Simulation summary

formula; symmetry; case; theory; cell volume per atom [Å³/atom]; measured
magnesium silver zirconium selenide (MgAg2ZrSe4); I-42m, No. 121; -; CAM-B3LYP; 28.1; -
beryllium mercury magnesium telluride (BeHgMg2Te4); R3m, No. 160; -; LDA; 29.8; -
BaSr3Ca4Sb4; Amm2; -; HSE06; 35.5; -
Ag2HgSbTe4; I-42m; -; HSE06; 34.9; -
CuGaTe2; R-3m; -; PET-MAD-S 1.6 (machine-learned potential); 22.7; -
Y-Pd-Pt-Ag compound Y6PdPtAg4; I4/mmm, No. 139; -; r2SCAN+SOC; 22.9; -
ZrSn2Se6; R-3; -; HSE06+D3(BJ); 24.8; -
C2H3AgClN; P21/m, No. 11; -; HSE06+D3(BJ); 13.7; -
Cu2CaGeTe4; I-42m, No. 121; (100) in-plane biaxial strain of -0.8%; GAM; 33.0; -
Na2HPS4; P1; -; PET-MAD-S 1.6 (machine-learned potential); 23.0; -
silver zinc tin sulfide (Ag2ZnSnS4); I-42m, No. 121; (001) in-plane biaxial strain of +1%; r2SCAN+rVV10; 22.7; -
rhombohedral perovskite KNbO3; -; (10-10) in-plane biaxial strain of +0.5%; PET-OMat-S (machine-learned potential); 13.7; unstrained KNbO3 (P4mm): volume = 12.98 Å³/atom (diffraction)